First-principles data

## MgSnO2 in P4mm, No. 99
rev-vdW-DF2 results
volume: 18 Å³ per atom

## Sc2AlBN4 in Cm, No. 8
rev-vdW-DF2 results
remark: doubtful
hole mass (harmonic mean over directions): 1.160 m_e

## VNiF in R3m, No. 160
DFT (PBE) results
density of states within about 0.2 eV of the Fermi level: 0.985 states/eV per atom
mean Fermi velocity: 2.550 10⁵ m/s

## Cs2AuBiBr6 in P4/mmm, No. 123
DFT (PBEsol) results
volume: 36 Å³ per atom

## PbCd5Se5Te in Cm, No. 8
PET-MAD-S 1.6 (machine-learned potential) results
shear modulus (Hill average): 7.18 GPa
Young's modulus (Hill average): 20.10 GPa
Poisson's ratio (Hill average): 0.399
longitudinal speed of sound in a polycrystal: 2.719 km/s
transverse speed of sound in a polycrystal: 1.113 km/s
elastic Debye temperature: 119.6 K

## WMoSi4 in P2, +3% uniaxial strain along [100]
DFT (PBEsol) results
lattice constant a: 4.712 Å
lattice constant b: 6.534 Å
lattice constant c: 7.913 Å
density: 8.019 g/cm³
mean distance to the nearest neighbour: 2.547 Å
shortest distance from Si to its first shell of neighbours: 2.538 Å

## In2GaAlN4 in Pm, No. 6, -1% axial strain in the [010] direction
DFT (PBEsol) results
volume: 13 Å³ per atom

## In2Sb2S3Te2Se, two-dimensional (2D) nanosheet, fixed Bi2Sb2S3Te2Se cell
AM05 results
electron effective mass: 0.19 electron masses

## GeBi4Te7 in P-3m1, No. 164
HSE06@PBE results
remark: doubtful: the step to a band edge, which was taken from another method's bands, may not hold here
calculated band gap: 0.7 eV
expt.: band gap = 0.21 eV (powder, temperature dependence of resistivity in the intrinsic region)

## Hf3V2N5 in R-3m, No. 166, +2% axial strain in the [0001] direction
DFT (PBE) results
remark: doubtful
magnetic moment: 0.0 μB per atom

## LuCu2Li in Fm-3m, No. 225, fixed LuCu2In cell
vdW-DF-cx results
density of states within about 0.2 eV of the Fermi level: 0.685 states/eV per atom
mean Fermi velocity: 5.417 10⁵ m/s

## 21R-SiC, +1% equibiaxial strain in (0001)
PET-MAD-S 1.6 (machine-learned potential) results
energy relative to the unstrained cell: 3.518 meV/atom
mean in-plane stress, positive in tension: 5.323 GPa

## LiFeSi2 in Cmcm, No. 63
DFT (LDA) results
density of states within about 0.2 eV of the Fermi level: 0.548 states/eV per atom

## Sr2HfZrO6 in P21/c
HSE06@PBE results
calculated smallest direct gap: 5.827 eV

## In4AlSb5 in Imm2, at 1.5 GPa
PBEsol+D3(BJ) results
calculated smallest direct gap: 0.361 eV

## SrHgPCl in Pmm2
DFT (PBE) results
hole mass (harmonic mean over directions): 1.057 m_e
shear modulus (Hill average): 10.80 GPa
Young's modulus (Hill average): 27.86 GPa
Poisson's ratio (Hill average): 0.290
longitudinal speed of sound in a polycrystal: 2.703 km/s

## Ba2ZrTiO6 in P4/mmm, No. 123, -1% equibiaxial strain in (100)
DFT (PBEsol) results
energy relative to the unstrained cell: 3.129 meV/atom
mean in-plane stress, positive in tension: -3.612 GPa

## Ba2TiSnO6 in Fm-3m
rigid-ion Morse (force field) results
shear modulus (Hill average): 88.36 GPa
Young's modulus (Hill average): 223.6 GPa
elastic constant C11: 240.0 GPa
elastic constant C12: 117.9 GPa
elastic constant C44: 113.2 GPa

## ZnB4Ge in Pmmm, No. 47
DFT (PBE) results
density of states within about 0.2 eV of the Fermi level: 0.209 states/eV per atom

## Bi2ZrWO8 in C2, No. 5, +1.2% equibiaxial strain in (010)
MACE-MPA-0 (machine-learned potential) results
energy relative to the unstrained cell: 2.942 meV/atom
mean in-plane stress, positive in tension: 2.757 GPa

## Ti4NbN5 in R-3m, No. 166
DFT (r2SCAN) results
formation energy: -1.8 eV per atom

## Mo4SSe7 in Pm, No. 6
GFN1-xTB (tight binding) results
remark: doubtful: it relaxed to a cell whose proportions differ from the given one's by over 8%
hole mass (harmonic mean over directions): 1.248 m_e

## Pt8GeSi7 in Pm
PET-OMat-S (machine-learned potential) results
lowest optical phonon at the zone centre (negative if imaginary): -33.52 cm⁻¹

## Zr5CN4 in I4/m, No. 87
DFT (PBE) results
density of states at the Fermi level: 0.269 states/eV per atom